DFT results

- nickel molybdate (space group Cmcm, orthorhombic), UUDD spin arrangement: Hartree-Fock largest single-site spin moment (m_max) 1.869 μ_B, energy relative to the FM-initialized state -0.147 meV per Ni atom; vs observed: NiMoO4 (C2/m): ordered moment = 1.62 μB (for Ni, 1.5 K, neutron powder diffraction)
- indium aluminum phosphide In6AlP7 (space group R3m, rhombohedral): DFT-PBEsol enthalpy of formation -0.24 eV per atom
- Zr4Rh4SbAs3 (space group P-43m, cubic): DFT-PBEsol V/N 18.9 Å3/atom
- monoclinic HfO2 (space group P21/c), -2.25% biaxial strain in the (001) plane, other dimensions held: GW (G0W0 from PBE) calculated band gap Eg 5.72 eV; vs observed: unstrained HfO2 (P21/c): band gap = 5.9 eV
- LaLuAl2O6 (space group P4/mmm): r2SCAN0 calculated band gap Eg 5.84 eV
- CoNi2In3 (space group P4/mmm): DFT (r2SCAN) avg. NN distance rNN 2.701 Å, lattice constant a 3.150 Å, lattice parameter c 9.219 Å, d_avg (In site to first-shell neighbours) 2.789 Å
- Mn2Co3Si (space group P-3m1): rMS-RPBEl density of states N(E) averaged over approximately EF ± 0.2 eV 0.309 states/eV per atom, DOS spin polarization near EF 99.98 %, largest single-site spin moment (m_max) 3.030 μ_B
- silver gallium sulfide (space group R-3m, rhombohedral), under +2.25% shear between [11-20] and [1-100]: evGW0@r2SCAN calculated band gap Eg 1.79 eV; vs observed: unstrained AgGaS2 (chalcopyrite, I-42d): band gap = 2.63 eV (direct)
- NiGeF4 (space group C2/c): hybrid DFT (HSE06) net magnetization 0.33 μ_B/atom
- C5N4 (space group R3c, rhombohedral): PBEsol+D3(BJ) V/N 13.5 Å3/atom
- IrBiSe (space group P213), +1.6% uniaxial strain along [111]: DFT-PBEsol V/N 21.0 Å3/atom
- potassium germanide KGe6 (space group Cmcm, orthorhombic): HISS calculated band gap Eg 0.00 eV